r2SCAN+U gives Mn9Cu6O20 in C2/m (remark: the magnetic order is undecided) a largest local moment of 3.47 Bohr magnetons, a magnetic polarization J of 0.93 T and an energy by which FM order is favored over the best competing order of -10 meV per magnetic atom.

HSE06 gives ScBiS3 in Pnma a calculated smallest valence-to-conduction band separation at the same k-point of 2.54 eV.

r2SCAN+rVV10 gives InAsTe3 in P2_1/m a phonon mean-free-path at a normalised accumulated thermal conductivity of 0.5 at 300 K (Peierls–Boltzmann equation, r²SCAN) of 20.9 nm and a four-phonon scattering rate of heat-carrying phonons normalized to their total rate at 300 K (Boltzmann equation, r2SCAN functional) of 6.5 %.

r²SCAN gives NbZrSi in Pnma an electrical resistivity due to phonon scattering at 300 K in the direction of highest conductivity, calculated with r²SCAN of 24.61 μΩ-cm.

r2SCAN+U gives MoNiSr2O6 in I4/m (remark: without scattering by spins) an a-axis lattice thermal conductivity κ_lat at 300 K (r2SCAN+U, phonon BTE) of 2.48 W/(m K), a lattice contribution to the thermal conductivity along b at 300 K (Peierls–Boltzmann equation, r2SCAN with a Hubbard U correction) of 2.48 W/(m K), a κL along c at 300 K (r2SCAN+U, phonon BTE) of 3.02 W/(m K), a lattice thermal conductivity along the most conductive direction at 300 K (BTE, r2SCAN+U) of 3.02 W/(m K) and an average lattice thermal conductivity of the isotopically pure crystal at 300 K (BTE, r2SCAN+U) of 2.67 W/(m K).

r2SCAN+rVV10 gives a (110)-oriented surface of chalcopyrite GaCuTe2 a VBM depth below vacuum of 4.89 eV.

When AlCuSe2 (I-42d) is measured, the volume is 21.54 Å³/atom (diffraction). first-order quasi-harmonic phonons in HSE06 (with r2SCAN's k-mesh correction) gives chalcopyrite AlCuSe2 a HSE06 equilibrium volume at 300 K with phonon contributions of 22.16 Å3/atom, a fraction of the positive contribution to thermal expansion canceled by modes with negative Grüneisen parameters at 300 K (HSE06) of 7 %, a linear thermal expansion coefficient along the a axis at 300 K (HSE06) of 11.8 10⁻⁶/K, a thermal expansion coefficient along the b axis at 300 K (HSE06) of 11.8 10⁻⁶/K, a HSE06 linear thermal expansivity parallel to c at T = 300 K of 4.4 10⁻⁶/K and a minimum principal thermal expansivity at 300 K calculated with HSE06 of 4.4 10⁻⁶/K.

As measured, BiSbTe3 (R-3m) has a thermal conductivity of 1 W/(m K) (lattice part, p-type). Boltzmann equation in r2SCAN+rVV10 gives BiSbTe3 in P2/m (remark: relaxed again to a volume 9% larger than its try's) a wave-like tunneling fraction of the lattice thermal conductivity at 300 K from the Boltzmann transport equation with r2SCAN of 10.39 %, an anisotropy factor κ_lat(max)/κ_lat(min) at T = 300 K from the BTE with the r2SCAN meta-GGA of 3.56, a lattice thermal conductivity along the least conductive direction at 300 K (dispersion-corrected r2SCAN) of 0.525 W/(m K), a mean fractional phonon linewidth ⟨Γ/ω⟩ at T = 300 K from vdW-corrected r²SCAN of 2.9 % and an average κL at 300 K (BTE, r2SCAN) of 1.39 W/(m K).

HSE06+D3 gives Y2TeS2 in P-3m1 a calculated E_gap of 2.38 eV.

r2SCAN+rVV10 predicts that a (11-20)-oriented surface of ordered ZnTe0.25S0.75 in R3m has a VBM depth below vacuum of 5.40 eV.

Boltzmann equation in PET-OMat, on a structure that the potential relaxed and DFT didn't predicts that MnCa2O3 in P-3m1 (temperature: 300) has an average κL at 300 K (MLIP, BTE) of 7.06 W/(m K), a MLIP-BTE lattice thermal conductivity κL in the best-conducting direction at 300 K of 7.64 W/(m K), a lattice thermal conductivity along the least conductive direction at 300 K (BTE, machine-learned potential) of 5.90 W/(m K), a ratio of largest to smallest principal lattice thermal conductivity at 300 K from the phonon Boltzmann equation with a machine-learnt potential of 1.30, an isotopically pure mean κL at 300 K (MLIP, BTE) of 7.13 W/(m K) and an average fractional linewidth Γ/ω at T = 300 K from the phonon BTE with an ML potential of 3.36 %.

PBE0 gives SnTi3O8 in Cmmm a cell volume per atom of 10.7 Å3/atom.